First-principles data

compound	symmetry	observed	functional	remark	result
tetragonal double perovskite Sr2GaSbO6	-	band gap = 3.83 eV (B-site ordered tetragonal double perovskite, powder, 300 K, diffuse reflectance)	HSE06	-	theoretical energy band gap 3.23 eV
ReFePd	P3m1	-	LDA	not the ground state; doubtful	density of electronic states g(E) within roughly 0.2 eV on either side of the Fermi level 0.970 states/eV per atom; average electron speed at the Fermi level 3.817 10⁵ m/s